Simulation summary

Crystal & Space group & System & Theory & Remark & Result & observed \\
\hline
IrWO5 (iridium tungsten oxide) & Pm, no. 6 & - & DFT (PBEsol) & - & density of states within about 0.4 eV of the Fermi level 0.273 states/eV per atom & - \\
trisilicon tetranitride & - & (0001) slab, about 7 Å thick & DFT (PBE) & - & ionization potential 5.71 eV & - \\
hafnium(IV) selenide & P-3m1, no. 164 & Cl-on-Se substitution, under -0.75% of biaxial strain in the (0001) plane, 1 in 18 & MS2 & doubtful: it includes the strain energy of another functional's geometry & substitution energy -0.50 eV & - \\
TaNbO5 (tantalum niobium oxide) & Pmn21, no. 31 & (1 0 0) surface, 5.8 Å film & CHGNet 0.3.0 (machine-learned potential) & - & surface energy 0.46 J/m² & - \\
MgZn2S3 (magnesium zinc sulfide) & R3m, no. 160 & (11-20) surface, 5.8 Å film & HSEsol & - & ionization potential 6.93 eV & - \\
stannite copper zinc tin selenide & - & - & DFT (PBE) & - & lattice constant a 5.768 Å; lattice constant c 11.53 Å & a = 5.681, c = 11.34 Å (stannite, 300 K) \\
W3MoSi8 (tungsten molybdenum silicide) & P2/m, no. 10 & Al-on-Si substitution (site 4 of 4), 1 in 16 & DFT (PBEsol) & doubtful & density of states within about 0.4 eV of the Fermi level 0.181 states/eV per atom & - \\
Ta3Mo3Al2C4 (tantalum molybdenum aluminum carbide) & P3m1, no. 156 & Si-on-Al substitution (site 1 of 2), 16.7% Si & DFT (PBEsol) & - & density of states within about 0.4 eV of the Fermi level 0.478 states/eV per atom & - \\
ZrPtSi (zirconium platinum silicide) & Pnma, no. 62 & (0 1 0) surface, 7.8 Å film & DFT (PBEsol) & - & calculated band gap 0.00 eV & - \\
TiO2 & Pnma & (001) surface, 9.0 Å film & Buckingham (force field) & - & surface energy 0.74 J/m² & TiO2 (rutile, P42/mnm): mean surface energy = 2.2 J/m² (calorimetry) \\
β-zinc diphosphide & - & Ag-on-Zn substitution (site 1 of 2), 12.5% Ag & DFT (PBE) & - & lattice constant a 9.043 Å; lattice constant b 7.358 Å; lattice constant c 7.489 Å; mean distance from the doped site to its 4 nearest neighbours 2.481 Å; change in volume per atom 0.746 % & - \\
α-germanium(II) selenide & - & nanosheet, 1 layer & HSE06@PBE & - & calculated smallest direct gap 1.619 eV & GeSe (Pnma): smallest direct gap = 1.52 eV (nanostructure, 4 layers, diffuse reflectance) \\